Simulation summary

Task: estimate the PBE result for In2AlPAs2 (P3m1).
Answer: a 4.212 Å and length of lattice vector c 10.32 Å

Task: estimate the PBEsol result for Li2BiNbO6 (C2/m) (remark: doubtful).
Answer: reciprocal of the direction-averaged inverse hole effective mass 2.297 mₑ

Task: estimate the SCAN result for ordered AlAs0.25Sb0.75 (R3m) (remark: doubtful: it includes the strain energy of another functional's geometry).
Answer: ΔE_f -0.27 eV atom⁻¹

Task: estimate the HSE06@PBE result for a 2D form of orthorhombic antimony(III) selenide (1-layer).
Answer: calculated energy band gap 1.27 eV
In experiments on bulk Sb2Se3 (Pnma), the band gap is 1.16 eV (indirect, optical absorption threshold).

Q: What does optB88-vdW give for the (110) surface of AgNiAl (I4mm) (4.2 Å film)?
A: The DOS near E_F (about ±0.2 eV) is 0.548 states/eV per atom.

Q: What does PET-MAD-S 1.6+D3(BJ) (machine-learned potential) give for the (100) surface of BVS4 (I-4) (5.1 Å film)?
A: The surface energy is 0.10 J/m2.

Task: estimate the PBE result for the (110) surface plane of chalcopyrite magnesium silicon diphosphide (12.2 Å slab).
Answer: ionization potential (IP) 5.45 eV

Q: What does PBE give for the (110) surface of β-Sn (I41/amd) (6.2 Å film) (remark: doubtful: it includes the strain energy of another functional's geometry)?
A: The surface energy is 0.56 J/m2.
Measurements on Sn (I41/amd) find a mean surface energy of 0.68 J/m² (polycrystal).

Q: What does PBEsol give for a neutral vacant Ba site (Va(Ba)) in Ba2SrTi3O9 (Pm) (30-atom supercell) (remark: doubtful: the moment doesn't fit the electron count, so bands are partly filled on this k-mesh)?
A: The net spin magnetisation per cell is 0.554 μ_B and the largest atomic spin magnetic moment is 0.040 μ_B.

Task: estimate the PBEsol result for the (10-10) surface of CoCuSn2 (P-3m1) (3.4 Å film) (remark: doubtful).
Answer: DOS near E_F (about ±0.2 eV) 1.107 states/eV per atom

Q: What does PET-OMat-S (machine-learned potential) give for rock-salt LiCl (Fm-3m)?
A: The volume is 17.0 A^3/atom.
When it is measured, the volume is 17.00 Å³/atom (diffraction).

Task: estimate the r2SCAN+D3(BJ) result for a neutral Br self-interstitial (Br(i)) in RuIrBr6 (P-31m) (24-atom supercell).
Answer: maximum displacement of a host atom from its unrelaxed position 1.998 Å